W2STeSe2 (Cm) | optB88-vdW | atomic volume 22.1 A^3/atom
Cs2SnHgBr6 (R-3), +3.6% biaxial strain in the (0001) plane | MACE-MPA-0+D3(BJ) (machine-learned potential) | atomic volume 38.0 A^3/atom
niobium vanadium boride NbVB8 (C2/m), 12 GPa | PBEsol | atomic volume 8.0 A^3/atom
sodium lithium tantalum sulfide NaLiTa2S4 (P-3m1) | PET-OMAD-S (machine-learned potential) | atomic volume 16.3 A^3/atom
copper oxide CuO (P3m1) | HSE06 | atomic volume 11.2 A^3/atom [measured: CuO (C2/c): volume 10.13 Å³/atom (diffraction)]
B2 PdCu, 4 GPa | PBEsol | atomic volume 12.7 A^3/atom [measured: PdCu (Pm-3m) at ambient pressure: volume 13.34 Å³/atom (diffraction)]
silver thallium telluride AgTlTe (Pnma), +1.6% (001) biaxial strain | r²SCAN | atomic volume 28.7 A^3/atom [measured: unstrained AgTlTe (Pnma): volume 27.63 Å³/atom (diffraction)]
CuC2N3 (Cmcm), -1% biaxial strain in the (001) plane | vdW-DF3-opt1 (remark: doubtful: it relaxed to a cell whose proportions differ from the given one's by over 8%) | atomic volume 12.5 A^3/atom
CsO3Cl (R3m) | SevenNet-0 (machine-learned potential) | atomic volume 21.4 A^3/atom [measured: volume 19.67 Å³/atom (298 K, diffraction)]
magnesium nickel oxide Mg2NiO3 (Immm) | r2SCAN+rVV10 | atomic volume 9.1 A^3/atom
r-BN, -1% uniaxial strain parallel to [11-20] | r2SCAN+rVV10 | atomic volume 8.7 A^3/atom [measured: unstrained BN (F-43m): volume 5.91 Å³/atom (diffraction)]
Zn4S3Se (P3m1) | vdW-DF-cx | atomic volume 20.2 A^3/atom